When Bi2CuO4 (space group P4/ncc) is calculated with HSE (remark: not the ground state), the net magnetic moment μ is 0.1 μB per atom.
When inverse Heusler Mn2RuSn (space group F-43m) is calculated with r²SCAN, the net magnetic moment μ is 2.0 μB per atom.
We ran HSE on Sc3TiCu4 (space group P4/mmm) and found that its net magnetic moment μ is 0.2 μB per atom.
When Hf3Co3Ni3In2Ga (space group Imm2) is calculated with HSE, the net magnetic moment μ is 0.5 μB per atom.
When unstrained Co2FeSi (Heusler L2_1, Fm-3m) is measured, the saturation moment per atom is 1.5 μB (low temperature magnetometry). We ran DFT-LDA on L21 Co2FeSi (-2.4% strain applied along the [001] axis) and found that its net magnetic moment μ is 1.2 μB per atom.
When V3GaO8 (space group Cm) (-2.4% strain applied along the [010] axis) is calculated with r2SCAN+D3(BJ), the net magnetic moment μ is 0.2 μB per atom.
We ran r2SCAN0 on CsErS2 (space group R-3m) ((0001) biaxial strain, ε = -1.2%) and found that its net magnetic moment μ is 0.8 μB per atom.
When HfMnRu2 (space group P4/mmm) is calculated with r2SCAN-L, the net magnetic moment μ is 0.8 μB per atom.
When MnZnSn (space group P4/nmm) is calculated with HSE (remark: not the ground state), the net magnetic moment μ is 1.3 μB per atom.
When LuNiF6 (space group R-3) is calculated with PBEsol+SOC, the net magnetic moment μ is 0.1 μB per atom.
When WV2S5Te (space group Cm) (on the lattice of WMo2S5Te) is calculated with HISS, the net magnetic moment μ is 0.2 μB per atom.
When Au2MnGeS4 (space group I-4) is calculated with GGA-PBEsol, the net magnetic moment μ is 0.0 μB per atom.